La4PAsSb2 in P2/m was studied in r²SCAN, where its lowest optical phonon frequency at Γ (imaginary shown as negative) equals 69.68 cm^-1.
Within r²SCAN, B3As2Sb in I-4m2, #119 ((001) plane strained biaxially by -1%) is found to have an E_strain of 2.755 meV/atom and a mean in-plane stress (negative in compression) of -2.911 GPa.
VCr2 in Fd-3m was studied in GGA-PBEsol, where its density of states within about 0.2 eV of the Fermi energy equals 1.355 states/eV per atom.
BiCd2NaKAs in Imm2, #44 was studied in WC, where its calculated E_gap equals 0.0 eV.
SnCaBa in Pnma, #62 was studied in HSE06, where its enthalpy of formation equals -0.8 eV/atom.
Within GGA-PBEsol, InGaY3N5 in Imm2, #44 is found to have a calculated minimum direct band gap of 0.716 eV.
Within AM05, Ir7Fe in Fm-3m, #225 (10 GPa) (remark: not the ground state; doubtful) is found to have a density of states within about 0.2 eV of the Fermi energy of 1.114 states/eV per atom.
Within r²SCAN+rVV10, SnInNi in I4/mmm, #139 is found to have an atomic volume of 19 Å³/atom.
Within r²SCAN+rVV10, bct Si in I4/mmm, #139 (4 GPa) is found to have a calculated E_gap of 0.2 eV. As measured, Si (diamond-type) at ambient pressure has a band gap of 1.1 eV (indirect).
Within PET-OMat-S (machine-learned potential), AlTaZrC in P63mc, #186 is found to have a bulk modulus B0 of 148 GPa.
Within HSE06, CaBaLi2P2 in P-3m1, #164 is found to have an atomic volume of 22 Å³/atom.
Al3MgBa in I-4m2, #119 (+1% [100] uniaxial strain) was studied in r²SCAN, where its lowest optical phonon frequency at Γ (imaginary shown as negative) equals 109.4 cm^-1.
S in Cmme, #67 (0.5 GPa) was studied in LDA (remark: without LO-TO splitting), where its top zone-centre optical mode equals 727 cm^-1. As measured, S (Fddd) at ambient pressure has a highest zone-centre phonon of 477 cm⁻¹ (the highest of the modes with A_g symmetry, below 20 K, by vibrational spectroscopy).
AlGaN2 in P-4m2, #115 ((001) plane strained biaxially by +0.8%) was studied in HSE06, where its calculated E_gap equals 4.1 eV.
SnNiLa2 in R3m, #160 was studied in PET-OMat-S (machine-learned potential), where its atomic volume equals 27 Å³/atom.
Within r²SCAN+rVV10, Co4Fe3Ge in P4/mmm, #123 (8 GPa) is found to have a density of states within about 0.2 eV of the Fermi energy of 0.319 states/eV per atom, a degree of spin polarisation around EF of -5.58 % and a maximum site-projected spin moment of 3.065 μ_B.